DFT results

ordered Fe3Sn0.5Ge0.5 (P4/mmm); DFT (PBEsol); mean atomic volume 12.3 Å^3/atom
NOCl (Pnma); GLLB-SC; calculated energy band gap 2.93 eV
La2Rh3Cd (R-3m); DFT (PBEsol) (remark: without LO-TO splitting); highest phonon wavenumber at q = 0 (without LO–TO splitting) 268 1/cm
intermetallic TiMo3 (R-3m); r2SCAN meta-GGA; electronic density of states near the Fermi level (within about 0.2 eV) 0.771 states/eV per atom; avg. Fermi velocity v_F 5.468 10⁵ m/s
titanium molybdenum arsenide (TiMoAs2) (Pmc21), [001] axis strained by +2%, remaining dimensions unchanged; PET-OMat-S (machine-learned potential); strain-induced change in total energy 4.611 meV atom⁻¹; applied uniaxial stress (σ > 0 for tension) 4.214 GPa
potassium mercury tin sulfide (K2HgSnS4) (C2); DFT (PBEsol) (remark: doubtful); hole effective mass (harmonic mean over directions) 2.776 m₀
intermetallic Rh2NiCuAl4 (Amm2), P = 20 GPa; SevenNet-l3i5 (machine-learned potential); mean atomic volume 11.9 Å^3/atom
HfSn2SSe5 (P3m1), -1.5% strain applied along the [1-100] axis; vdW-DF (remark: doubtful: the differences between the cells may be largely numerical noise or rounding); average electron effective mass 0.42 m₀
MoSnS4 (Pmmn); rev-vdW-DF2; electronic density of states near the Fermi level (within about 0.4 eV) 0.426 states/eV per atom
ZrPd2RuSi4 (Pm); DFT (PBEsol); electronic density of states near the Fermi level (within about 0.2 eV) 0.445 states/eV per atom
C2Cl4N3P (Cmcm), at 8 GPa; DFT-LDA (remark: without LO-TO splitting); highest phonon wavenumber at q = 0 (without LO–TO splitting) 1603 1/cm
CaFeOTe (P21/m), +1% biaxial strain in the (001) plane; B3PW91; magnetization M 0.00 μB/atom
H2Zn2O3 (P-3m1); BEEF-vdW; VRH shear modulus G 19.97 GPa; modulus of elasticity (Hill average) 51.42 GPa; elastic stiffness constant C11 143.3 GPa; elastic stiffness constant C12 75.06 GPa; elastic stiffness constant C13 8.13 GPa
silver lead tin oxide (Ag2PbSnO4) (P-6m2); DFT-LDA (remark: doubtful: it includes the strain energy of another functional's geometry); formation energy per atom -0.79 eV/atom
tin sulfide (SnS2) (Fd-3m); DFT (PBEsol); mean atomic volume 23.1 Å^3/atom
calcium titanium fluoride (CaTiF6) (Fm-3m), biaxial ε_∥ = -1%, (001) plane; DFT (PBEsol); mean atomic volume 17.1 Å^3/atom; vs measured: unstrained CaTiF6 (R-3m): volume = 16.99 Å³/atom (diffraction)